compound & space group & system & functional & remark & result & observed \\
\hline
Tl2CuNbS4 & Fddd & neutral S vacancy & r²SCAN & - & change in total supercell magnetisation on introducing a vacancy 0.00 Bohr magnetons & - \\
orthorhombic ordered CdSe$_{0.75}$S$_{0.25}$ & Pmn2$_1$ & K interstitial defect & the study of a defect (r2SCAN, against HSE06's band edges) & - & defect formation energy at mid-gap under the most favorable growth conditions 0.57 eV; formation energy of the interstitial with the Fermi level at midgap, referenced to the pure element -0.95 eV & - \\
Cu5Si & P-62m & (0001) surface & RPBE & - & DFT (RPBE) adsorption energy for N* 1.15 eV & - \\
SrY2Si3O10 & P-1 & - & r2SCAN+rVV10 & - & net magnetic moment μ 0.00 μB/atom & - \\
Cu2HgGeSe2S2 & C2 & (100) surface & r²SCAN & on (100), next to Cu and S & dissociative adsorption barrier of gas-phase H$_2$ (r2SCAN) 1.492 eV; r2SCAN final-state (FS) energy of H$_2$ split into neighbouring adsorbates 1.45 eV; r2SCAN transition-state energy for H$_2$ dissociation 1.49 eV & - \\
Ti11B24As & R-3m & - & r²SCAN & - & net magnetic moment μ 0.00 μB/atom & - \\
In7SbSi8O28 & C2 & wavelength: 310, thickness: 1000, diameter: 30, bias: 2, gap: own, bands: semilocal & r2SCANh, with r2SCAN's spin-orbit correction & - & theoretical bandgap of the photodiode absorber 3.34 eV & - \\
monoclinic HfO$_2$ & P2$_1$/c & - & the study of doping limits (r2SCAN, against HSE06's band edges) & - & E$_C$ − E$_F$ at the n-type doping limit -0.11 eV; p-type doping limit above the VBM 0.92 eV; lesser of the p-type doping limit above E$_V$ and the n-type doping limit below E$_C$ -0.11 eV & - \\
orthorhombic Ag$_2$SnSeS$_2$ & Imm2 & - & HSE06 & - & theoretical bandgap energy 0.53 eV & - \\
HoPtIn & P-62m & - & PBEsol & - & incompressibility 115 GPa & - \\
hexagonal Nd$_{10}$Bi$_3$Te$_3$ & P$\bar{6}$2m & - & r2SCAN+rVV10 & - & average volume per atom 30.6 Å³ per atom & - \\
chalcopyrite AgInTe$_2$ & - & - & DD-RSH-CAM & - & theoretical E$_g$ (DD-RSH-CAM) 1.39 eV & band gap 0.96 eV \\
orthorhombic La$_5$TcSn$_2$ & Ibam & - & r2SCAN+rVV10 & - & maximum local magnetic moment 0.21 Bohr magnetons; J$_s$ 0.00 T; absolute DOS spin polarization at E$_F$ 0.00 % & - \\
orthorhombic Ba$_3$SrSn$_4$O$_{12}$ & Pmmm & neutral O vacancy & r²SCAN & - & change in total supercell magnetisation on introducing a vacancy 0.00 Bohr magnetons & - \\
tetragonal BaSr$_2$PbF$_8$ & I4/mmm & - & r²SCAN & - & heat of formation -3.81 eV per atom & - \\
orthorhombic YPtSi & Pnma & neutral Y vacancy & r²SCAN & - & change in total supercell magnetisation on introducing a vacancy 0.00 Bohr magnetons & - \\
BaRh & P-3m1 & - & r²SCAN & - & ρ 5.18 g/cm^3; decomposition energy ΔE$_d$ (compound minus competing phases) 93 meV/atom; cohesive energy of the solid 3.87 eV per atom; density of states at the Fermi level 1.06 per eV per atom & - \\
monoclinic Na$_4$MgSi$_2$Se$_6$ & C2 & - & r²SCAN & - & heat of formation -1.13 eV per atom & - \\
monoclinic YAl$_3$N$_4$ & Cm & Mn-for-Al substitution & r2SCAN, against HSE06's band edges & - & donor level below the CBM 2.38 eV; E$_A$ − E$_V$ 2.10 eV; ionization energy of the deepest defect level, measured from the nearer band edge 1.61 eV & - \\
KAgO & I4/mmm & - & r2SCAN+U & - & average volume per atom 22.0 Å³ per atom & volume 22.40 Å³/atom (diffraction) \\
monoclinic InNbO$_4$ & - & - & r2SCAN+rVV10, averaged at 300 K & - & average effective mass of holes 2.57 m_e & - \\
orthorhombic VTe$_3$ & Cmcm & - & r2SCAN+rVV10 & - & heat of formation -0.25 eV per atom & - \\
ErAgTe2 & P-421m & neutral Te vacancy & r2SCAN+rVV10 & 4f moments left out & change in total supercell magnetisation on introducing a vacancy 0.00 Bohr magnetons & - \\
orthorhombic BaNdGaO$_4$ & P2$_1$2$_1$2$_1$ & - & HSEsol & 4f levels left out & theoretical bandgap energy 5.48 eV & - \\